First-principles data

AgCuSc2Se4 in I-42m, tetragonal, ε_[001] = +1.5%, uniaxial by DFT (PBEsol) => volume 25.0 Å³ per atom
LaSc2Ga3 in P4/mmm, -0.8% biaxial strain in the (001) plane by DFT (PBEsol) => volume 20.3 Å³ per atom
PtPdSi4 in P4/mmm, tetragonal, under 5 GPa pressure by HISS => volume 15.1 Å³ per atom
anatase-type zirconia by MS1 => volume 14.5 Å³ per atom [observed: ZrO2 (P21/c): volume = 11.70 Å³/atom (diffraction)]
HP1-SiS2 in P21/c by HSE06+D3 => volume 23.9 Å³ per atom [observed: SiS2 (I-42d): volume = 21.34 Å³/atom (diffraction)]
Na2GeBr3Cl in Amm2, orthorhombic by DFT-LDA => volume 25.7 Å³ per atom
Ge3S2Se in P4/mmm, tetragonal by DFT (PBEsol) => volume 19.9 Å³ per atom
WPdNi4 in F-43m by DFT (r2SCAN) => volume 11.8 Å³ per atom
CdZn4Se2Te3 in R3m, rhombohedral by hybrid DFT (HSE06) => volume 27.8 Å³ per atom
cesium peroxide (CsO) in Cmce, orthorhombic, ε_[010] = +2.25%, uniaxial by GAM => volume 28.5 Å³ per atom [observed: unstrained CsO (Immm): volume = 26.11 Å³/atom (diffraction)]
TiPd7 in Fm-3m, cubic, (001) plane strained biaxially by +1.5% by DFT (r2SCAN) => volume 15.0 Å³ per atom
TaTiMo10 in C2/m, monoclinic by hybrid DFT (HSE06) => volume 15.6 Å³ per atom
magnesium oxide (MgO) in Cmc21, orthorhombic by DFT (PBEsol) => volume 11.8 Å³ per atom [observed: MgO (Fm-3m): volume = 9.34 Å³/atom (diffraction)]
gadolinium pyrosilicate (Gd2Si2O7) in C2/m, monoclinic, under 10 GPa pressure by DFT (r2SCAN) => volume 12.5 Å³ per atom [observed: Gd2Si2O7 (P-1) at ambient pressure: volume = 12.29 Å³/atom (diffraction)]
CsPSSe2 in Immm, orthorhombic by hybrid DFT (HSE06) => volume 35.9 Å³ per atom
B19 MoRh by LAK => volume 15.1 Å³ per atom